MACE-MPA-0 (machine-learned potential) predicts that TiSn2SiO8 (C2/m) (remark: without LO-TO splitting) has a highest phonon wavenumber at q = 0 (without LO–TO splitting) of 777 1/cm.
PET-OMat-S+D3(BJ) (machine-learned potential) gives Rb3HI2 (P4/mmm) (remark: without LO-TO splitting) a highest phonon wavenumber at q = 0 (without LO–TO splitting) of 555 1/cm.
GFN1-xTB (tight binding) predicts that a sheet of W2Se3S (-2% biaxial strain in its plane) (remark: without LO-TO splitting) has a highest phonon wavenumber at q = 0 (without LO–TO splitting) of 414 1/cm.
DFT (LDA) predicts that Tl2TeCl6 (Fm-3m) (remark: without LO-TO splitting) has a highest phonon wavenumber at q = 0 (without LO–TO splitting) of 311 1/cm.
PET-OMAD-S (machine-learned potential) predicts that AgTaAs2 (R-3m) (remark: without LO-TO splitting) has a highest phonon wavenumber at q = 0 (without LO–TO splitting) of 230 1/cm.
PET-OMAD-S (machine-learned potential) gives MgPt2 (Fd-3m) (in the NaPt2 lattice) (remark: without LO-TO splitting) a highest phonon wavenumber at q = 0 (without LO–TO splitting) of 257 1/cm.
SevenNet-l3i5 (machine-learned potential) gives strontium aluminum niobate (P4/mmm) (remark: without LO-TO splitting) a highest phonon wavenumber at q = 0 (without LO–TO splitting) of 733 1/cm.
PET-OMat-S (machine-learned potential) gives L12 TiPd3 (remark: without LO-TO splitting) a highest phonon wavenumber at q = 0 (without LO–TO splitting) of 205 1/cm.
In experiments on unstrained MoTe2 (P63/mmc), the highest zone-centre phonon is 290 cm⁻¹ (micro-Raman). DFT (LDA) gives 2H-molybdenum ditelluride (P63/mmc) (+2% (0001) biaxial strain) (remark: without LO-TO splitting) a highest phonon wavenumber at q = 0 (without LO–TO splitting) of 294 1/cm.
DFT-r2SCAN predicts that MoSiC2 (P3m1) (+1% (10-10) biaxial strain) (remark: without LO-TO splitting) has a highest phonon wavenumber at q = 0 (without LO–TO splitting) of 773 1/cm.
SevenNet-l3i5 (machine-learned potential) predicts that PdPtGeSi (P4mm) (remark: doubtful: it relaxed to a cell whose proportions differ from the given one's by over 8%; without LO-TO splitting) has a highest phonon wavenumber at q = 0 (without LO–TO splitting) of 304 1/cm.
revPBE gives AgInPCl (P3m1) (biaxially strained by +4.5% in the (10-10) plane, cell otherwise fixed) (remark: without LO-TO splitting) a highest phonon wavenumber at q = 0 (without LO–TO splitting) of 288 1/cm.
PET-OMat-S (machine-learned potential) gives ordered W0.25Mo0.75N (C2/m) (remark: without LO-TO splitting) a highest phonon wavenumber at q = 0 (without LO–TO splitting) of 568 1/cm.
SevenNet-0 (machine-learned potential) gives PbLaAlO4 (I4mm) (remark: without LO-TO splitting) a highest phonon wavenumber at q = 0 (without LO–TO splitting) of 602 1/cm.
DFT-PBE predicts that dititanium nitride (R-3m) (remark: without LO-TO splitting) has a highest phonon wavenumber at q = 0 (without LO–TO splitting) of 606 1/cm.
PET-OMat-S (machine-learned potential) predicts that SrMgTa2N4 (I-4m2) (remark: without LO-TO splitting) has a highest phonon wavenumber at q = 0 (without LO–TO splitting) of 678 1/cm.